Computed values

crystal	symmetry	case	functional	remark	result	measured
pyrite-type CdS$_2$	-	Se$_{S}$, site fraction 1/16	r²SCAN	-	substitution energy 0.15 eV	-
Pb$_2$P$_2$S$_7$	C2, monoclinic	-	PW91	doubtful: it includes the strain energy of another functional's geometry	energy of formation -0.37 eV per atom	-
KInTe2	I4/mcm	(101) surface, 11.4 Å film	rSCAN	doubtful: it includes the strain energy of another functional's geometry	surface energy 0.34 J/m²	-
CaCl$_2$ (calcium chloride)	R$\bar{3}$m, rhombohedral	2D sheet, 3-layer-thick film	DFT-LDA	-	electron affinity 2.77 eV	-
TiO$_2$ (titanium dioxide)	-	(100)-oriented slab, t ≈ 12 Å, outermost O atoms replaced with Se	GGA-PBE	-	theoretical smallest direct gap 1.476 eV	-
Ti3NiO6	R3	N substituting for O (site 1 of 2), 8.33% N	GGA-PBE	-	lattice constant a 5.081 Å; lattice constant c 14.08 Å; mean distance from the doped site to its 4 nearest neighbours 1.937 Å; change in volume per atom 0.439 %	-
ordered AlP$_{0.5}$Sb$_{0.5}$	R3m, rhombohedral	F$_{i}^{×}$, 28 atoms per supercell	GGA-PBEsol	-	largest shift of a host atom 0.344 Å	-
BeGeP2	I-42d	Li substituting for Be, 1 in 8	GGA-PBEsol	-	theoretical widest gap near the Fermi level 0.670 eV; theoretical gap between filled and empty levels 0.000 eV	-
B4 magnesium oxide	-	(10$\bar{1}$0) surface, t$_{film}$ = 5.7 Å	r²SCAN	-	mean distance to the nearest neighbour 1.891 Å; distance between the film's outermost nuclei 3.655 Å; shortest distance between two atoms 1.879 Å	-
SnSiGe2	Fmm2	(010) surface, 4.9 Å film, hydrogen-capped	GGA-PBEsol	-	distance between the film's outermost nuclei other than H 3.542 Å; shortest distance between two atoms other than H 2.418 Å	-
ordered Zr$_{0.5}$Ti$_{0.5}$Si	Pmn2$_1$, orthorhombic	-	DFT-LDA	doubtful: it includes the strain energy of another functional's geometry	energy of formation -0.89 eV per atom	-
cubic perovskite CsHgF$_3$	-	-	WC	-	shear modulus (Hill average) 17.53 GPa; Young's modulus (Hill average) 47.74 GPa; elastic constant C11 96.45 GPa; elastic constant C12 38.07 GPa; elastic constant C44 12.30 GPa	-
GeSi$_5$	I$\bar{4}$m2, tetragonal	Cu$_{i}^{×}$, 30 atoms per supercell	GGA-PBEsol	-	largest shift of a host atom 0.070 Å	-
2H-WTe2	P63/mmc	sheet, 2 layers	rVV10	-	mean distance to the nearest neighbour 2.767 Å; height between the outermost atoms 10.80 Å; mean spacing of the layers 7.136 Å	-
LaSi2NbO8	I-4m2	(100) surface, 6.9 Å film	SevenNet-0 (machine-learned potential)	-	surface energy 0.38 J/m²	-
MnZn	Pm$\bar{3}$m, cubic	-	DFT-LDA	-	net moment 1.47 μB per atom	-
L10 NiFe	P4/mmm	(110) surface, 5.3 Å film	GGA-PBE	-	net moment 1.78 μB per atom	-
TiWGe2Si2	F222	(110) surface, 8.2 Å film	DFT-LDA	-	work function 4.29 eV	-
ordered Ga$_{0.25}$Al$_{0.75}$N	P$\bar{4}$3m, cubic	-	PBE0@PBE	-	theoretical widest gap near the Fermi level 5.298 eV; theoretical gap between filled and empty levels 5.298 eV	Ga0.25Al0.75N (alloy, wurtzite, P63mc): band gap = 5.25 eV (film, 300 K, deep-UV photoluminescence)
BiGaTa$_2$Se$_8$	P2, monoclinic	2D sheet, 1-layer-thick film	GGA-PBE	doubtful: it includes the strain energy of another functional's geometry	energy of formation -0.55 eV per atom	-
Ru	-	(111) film, about 11 Å thick, with Co for the outermost Ru	GGA-PBE	-	density of states within about 0.2 eV of the Fermi level 1.205 states/eV per atom; spin polarisation near the Fermi level -18.70 %; largest spin moment on one atom 1.704 μB	-
manganese aluminum boride MAB phase	-	-	GGA-PBE	-	lattice constant a 2.892 Å; lattice constant b 11.08 Å; lattice constant c 2.830 Å; density 5.806 g/cm³; mean distance to the nearest neighbour 2.007 Å; shortest distance between two atoms 1.744 Å	a = 2.919, b = 11.06, c = 2.901 Å (orthorhombic Fe2AlB2-type MAB phase, ceramic, XRD Rietveld refinement, on the paper's own axes)
Pt$_3$S$_2$Se$_4$	P3m1, trigonal	-	r²SCAN	-	density of states within about 0.4 eV of the Fermi level 0.136 states/eV per atom	-
ZrSnN$_2$Cl$_2$	Pmm2, orthorhombic	-	r2SCAN+rVV10	-	theoretical band gap 1.92 eV	-